When Cu4S24Ti11 in P-1 (no spin) is calculated with HSE06, the volume per atom is 19 Å³/atom. When HgIn2SeTe3 in P3m1 is calculated with r2SCAN+rVV10, the volume per atom is 33 Å³/atom. We ran r²SCAN on Al4BaSnTe8 in C2 and found that its volume per atom is 35 Å³/atom. When AlPSi in P3m1 is calculated with r2SCAN+rVV10, the volume per atom is 20 Å³/atom. When Cu6Mg4P6Rh in Im-3m is calculated with PBEsol, the volume per atom is 14 Å³/atom. When PdScTe in Pnma is calculated with r²SCAN, the volume per atom is 20 Å³/atom. We ran PBEsol on B2NiTa in C2/m and found that its volume per atom is 9 Å³/atom. Measurements on B2NiTa (Pnma) find a volume of 9.58 Å³/atom (diffraction). We ran r²SCAN on Ba2O16Te7 in P1 and found that its volume per atom is 18 Å³/atom. We ran r2SCAN+U on double perovskite tricalcium tungstate and found that its volume per atom is 13 Å³/atom. Experiment gives it a volume of 12.91 Å³/atom (diffraction). When BiHfRh in Pnma is calculated with r2SCAN+rVV10, the volume per atom is 21 Å³/atom. We ran r²SCAN on X1-lutetium orthosilicate and found that its volume per atom is 12 Å³/atom. In experiments on it, the volume is 12.04 Å³/atom (diffraction). When c-boron nitride (no spin) is calculated with HSE06, the volume per atom is 6 Å³/atom. In the lab, BN (F-43m) shows a volume of 5.91 Å³/atom (diffraction). When Mg15NiO16 in P4/mmm is calculated with r2SCAN+U, the volume per atom is 9 Å³/atom. We ran r²SCAN on lanthanum oxyiodide in P4/nmm and found that its volume per atom is 28 Å³/atom. Experimentally, it has a volume of 26.12 Å³/atom (diffraction). When Ca7(CN2)3F8 in R-3m is calculated with r2SCANh, the volume per atom is 14 Å³/atom. When Li2PdGa in F-43m is calculated with r²SCAN, the volume per atom is 14 Å³/atom. We ran r2SCAN+rVV10 on N2Y3 in R-3m and found that its volume per atom is 18 Å³/atom. When AsAu4Ba8P3 in Pm-3m is calculated with r2SCAN+rVV10, the volume per atom is 30 Å³/atom. We ran r²SCAN on Ba4HfO12Ti3 in R3m and found that its volume per atom is 13 Å³/atom. When SiTe2 in Ibam is calculated with HSE06, the volume per atom is 41 Å³/atom. We ran r2SCANh on BiCa2LiO12Ti4 in P42mc and found that its volume per atom is 11 Å³/atom. When F10KLi2O2Rb3Y2 in C2/c is calculated with r2SCAN+rVV10, the volume per atom is 16 Å³/atom. We ran r2SCAN+rVV10 on ordered CdTe0.8S0.2 in R3m and found that its volume per atom is 33 Å³/atom. When ordered Ga0.75Al0.25N in Pmn21 is calculated with HSE06, the volume per atom is 11 Å³/atom. When Bi13O20 in I23 is calculated with r²SCAN, the volume per atom is 17 Å³/atom. In experiments on it, the volume is 16.32 Å³/atom (diffraction). We ran r²SCAN on Cu2BeGeSe4 in I-4 and found that its volume per atom is 20 Å³/atom. We ran r2SCAN+rVV10 on AlAuTe2 in I-42d and found that its volume per atom is 30 Å³/atom. When Ba3CdO12Ti4 in Im-3m is calculated with HSE06, the volume per atom is 12 Å³/atom. We ran PBEsol on Dy3MgS7Th in Cm and found that its volume per atom is 22 Å³/atom. When BBeGa in F-43m is calculated with r²SCAN, the volume per atom is 10 Å³/atom. We ran r²SCAN on BiNb7 in P4/nmm and found that its volume per atom is 20 Å³/atom. We ran HSE06 on WMoGe2As2 in Cm and found that its volume per atom is 17 Å³/atom.